First-principles data

We ran GGA-PBEsol on MnReIr8 (P4/m) (spins 120° spiral) and found that its net magnetization is 0.00 μB per atom.
We ran HSE on Cs2SI2Br4 (I4/mmm) (remark: doubtful) and found that its mh* (harmonic average over directions) is 1.511 m_e.
We ran r2SCAN+rVV10 on TcPt3O6 (Cmmm) and found that its average volume per atom is 11.2 Å³ per atom.
We ran r²SCAN on Pb4S2SeTe (R3m) (R3m order with 20% unlike pairs) and found that its energy per atom referenced to the R-3m-ordered phase with 40% unlike pairs is 0.119 meV per atom.
We ran HSE on WNb2Pt (Amm2) and found that its calculated E_gap is 0.00 eV.
We ran HSE on Cu2ZnBr2I2 (P1) and found that its calculated direct band gap is 2.889 eV, its mh* (harmonic average over directions) is 0.784 m_e, its polycrystalline shear modulus in the Voigt-Reuss-Hill approximation is 10.67 GPa, its Hill Young's modulus EH is 27.22 GPa, its Poisson's ratio (Hill) is 0.276 and its longitudinal sound velocity vl (polycrystalline) is 2.658 km/s.
We ran HSE on Be2Mg3Se2Te3 (R3m) (+1% biaxial strain in the (0001) plane) and found that its conduction-band effective mass is 0.24 m_e.
We ran r²SCAN on UCu2P2O10 (C2/m) (+2% biaxial strain in the (010) plane) and found that its net magnetization is 0.00 μB per atom.
We ran rMS-RPBEl on AgAl2Se4 (P-42m) and found that its average volume per atom is 26.2 Å³ per atom.
When Hf2Ti2IrCu (P4/mmm) is calculated with PET-MAD-S 1.6 (machine-learned potential), the lowest zone-center optical phonon frequency (negative if imaginary) is 77.46 cm-1.
We ran DFT-LDA on InGa3Al4N8 (R3m) and found that its calculated E_gap is 1.43 eV.
We ran GGA-PBEsol on Cs2LiRhF6 (Fm-3m) (on the lattice of Rb2LiRhF6) and found that its calculated direct band gap is 1.860 eV.
When La4GaSnGe4 (P4/m) is calculated with GGA-PBEsol (remark: doubtful), the density of states within about 0.2 eV of the Fermi energy is 0.464 states/eV per atom.
We ran rMS-RPBEl on CrAu4 (I4/m) and found that its calculated E_gap is 0.00 eV.
When Au2HgSiS3Se (Cm) is calculated with WC, the mh* (harmonic average over directions) is 0.433 m_e.
When Y3ScO6 (R-3) (+4.5% uniaxial strain along [0001]) is calculated with TPSSh, the calculated direct band gap is 5.424 eV.
We ran PET-OMat-S+D3(BJ) (machine-learned potential) on S (P3221) (+1% uniaxial strain along [0001]) and found that its average volume per atom is 23.5 Å³ per atom. Experiment gives unstrained S (Fddd) a volume of 25.32 Å³/atom (diffraction).
When CeAs5 (P21/m) (at 3 GPa) is calculated with PBEsol+SOC, the net magnetization is 0.04 μB per atom.
When Sn10SSeTe8 (C2/m) is calculated with PET-OMat-S (machine-learned potential), the bulk modulus B0 is 37 GPa.
We ran HSE on W2MoSiC4 (P3m1) (-3% biaxial strain in the (0001) plane, other dimensions held) and found that its calculated E_gap is 0.00 eV.
We ran GFN1-xTB (tight binding) on Ir6Pt (C2/m) and found that its average volume per atom is 15.7 Å³ per atom.
We ran SevenNet-l3i5 (machine-learned potential) on Ba2Pd4AuSb3 (P-4m2) and found that its average volume per atom is 24.6 Å³ per atom.
We ran r²SCAN on Nb6Zn7 (R-3m) and found that its density of states within about 0.4 eV of the Fermi energy is 0.604 states/eV per atom.
We ran GGA-PBEsol on CsNa2Au3Sb2 (R-3m) and found that its lowest zone-center optical phonon frequency (negative if imaginary) is 32.57 cm-1, its strong optical absorption onset E_onset at 10 μm⁻¹ is 0.903 eV, its 589 nm reflectivity is 49.18 %, its n at 589 nm is 3.026, its optical extinction coefficient at a wavelength of 589 nm is 2.758 and its n at 193 nm is 1.255.